Computed values

With MACE-MPA-0 (machine-learned potential), we obtain for Ru5Pt (space group Pmmn) (+1.5% biaxial strain in the (001) plane, other dimensions held) an energy relative to the unstrained structure of 15.02 meV/atom and a ⟨σ_∥⟩ (tension positive) of 10.91 GPa.

Calculations on Cu2LaSi2 (space group No. 139) (uniaxial strain ε = +1.5% along [110]) with PET-OMAD-S (machine-learned potential) yield an average volume per atom of 17 Å³/atom.

With PBEsol, we obtain for K3Sb2Cl9 (space group P321) (-3% biaxial strain in the (0001) plane) a directionally averaged hole effective mass (harmonic mean) of 0.873 m_0, an energy relative to the unstrained structure of 2.718 meV/atom and a ⟨σ_∥⟩ (tension positive) of -0.413 GPa.

With PBE, we obtain for tetragonal O2Zr (under biaxial strain of +1.5% in the (001) plane) an average volume per atom of 12 Å³/atom. As measured, unstrained O2Zr (P42/nmc) has a volume of 11.13 Å³/atom (diffraction).